First-principles data

MS2 run on CaMg2N2 (calcium magnesium nitride) (P-3m1) finished: hole conductivity effective mass (directional harmonic mean) = 0.482 m_0
DFT-LDA run on half-Heusler TiPdSn finished: hole conductivity effective mass (directional harmonic mean) = 0.911 m_0
PBE+D3(BJ) run on SnO2 (stannic oxide) (P-3m1) finished: hole conductivity effective mass (directional harmonic mean) = 2.250 m_0, isotropic shear modulus μ (Hill approximation) = 35.18 GPa, isotropic Young's modulus in the Voigt–Reuss–Hill (VRH) scheme = 88.76 GPa, stiffness matrix element C11 = 285.7 GPa, stiffness matrix element C12 = 85.14 GPa, stiffness matrix element C13 = 13.99 GPa [experimental value: SnO2 (P42/mnm): shear modulus 101.8 GPa (single crystal, average of measured elastic constants), Young's modulus 263 GPa (298 K)]
PBE+SOC run on rock-salt rubidium bromide finished: hole conductivity effective mass (directional harmonic mean) = 1.316 m_0